Calculated properties

* PuBi (space group Fm-3m): HSE06 hybrid DFT (remark: not the ground state) density of states within about 0.2 eV of the Fermi energy 1.355 states/eV per atom, spin polarization near the Fermi level 81.73 %, maximum spin magnetic moment on a single atom 5.116 μB [observed: ordered moment = 0.5 μB (for Pu)]
* Nb₃ZrC₃(11-20) surface (space group R3m), 6.3 Å thick layer: DFT (PBEsol) density of states within about 0.2 eV of the Fermi energy 0.778 states/eV per atom
* PtMo₂Nb(110) surface (space group Ama2), 10.2 Å thick layer: MS1 density of states within about 0.2 eV of the Fermi energy 0.922 states/eV per atom
* CaZnGa3 (space group I4mm), (100) surface, 6.2 Å film: HSE06 hybrid DFT density of states within about 0.2 eV of the Fermi energy 0.337 states/eV per atom
* TiZr₅C₆(100) surface (space group C2/m), 20.8 Å thick layer: vdW-DF-C09 density of states within about 0.2 eV of the Fermi energy 0.145 states/eV per atom
* Ir₄TiSc₃(110) surface (space group P4/mmm), 6.6 Å thick layer: HSE06 hybrid DFT (remark: doubtful) density of states within about 0.2 eV of the Fermi energy 0.475 states/eV per atom
* Cu₂Ir₃(10-11) surface (space group R-3m), 6.9 Å thick layer: BEEF-vdW density of states within about 0.2 eV of the Fermi energy 1.128 states/eV per atom
* AgS₂(001) surface (space group Pa-3), 15.3 Å thick layer: DFT-LDA density of states within about 0.2 eV of the Fermi energy 0.494 states/eV per atom